{"compound": "ZrAs", "space_group": "Fm-3m", "system": "no spin", "method": "DFT-r2SCAN", "volume per atom [Å³ per atom]": 20, "observed": "ZrAs (P63/mmc): volume = 20.16 Å³/atom (diffraction)"}
{"compound": "BiNi6Pr12", "space_group": "No. 204", "method": "r2SCAN+rVV10", "volume per atom [Å³ per atom]": 27}
{"compound": "Al15CoO32Sn8", "space_group": "No. 1", "method": "DFT-r2SCAN", "volume per atom [Å³ per atom]": 14}
{"compound": "Pb5ZrTi4O15 (PZT 20/80)", "space_group": "No. 35", "method": "r2SCAN+U", "volume per atom [Å³ per atom]": 13}
{"compound": "O7Ti2Tl2", "space_group": "No. 227", "method": "DFT-r2SCAN", "volume per atom [Å³ per atom]": 12}
{"compound": "Ni24O72Sr23Zn", "space_group": "No. 8", "system": "ISPIN = 1", "method": "r2SCAN+U", "volume per atom [Å³ per atom]": 12}
{"compound": "breithauptite (nickel monoantimonide)", "space_group": "No. 194", "method": "DFT-r2SCAN", "volume per atom [Å³ per atom]": 17, "observed": "volume = 17.28 Å³/atom (diffraction)"}
{"compound": "C3Nb2Zr", "space_group": "No. 12", "method": "DFT-r2SCAN", "volume per atom [Å³ per atom]": 12}
{"compound": "In3MgTm5", "space_group": "No. 193", "method": "DFT-r2SCAN", "volume per atom [Å³ per atom]": 26}
{"compound": "Lu12Ta3MoO28", "space_group": "P1", "method": "DFT-r2SCAN", "volume per atom [Å³ per atom]": 13}
{"compound": "Zr9O2N4", "space_group": "P-3c1", "method": "DFT-r2SCAN", "volume per atom [Å³ per atom]": 14}
{"compound": "Co4GaMn3", "space_group": "No. 229", "method": "DFT-r2SCAN", "volume per atom [Å³ per atom]": 11}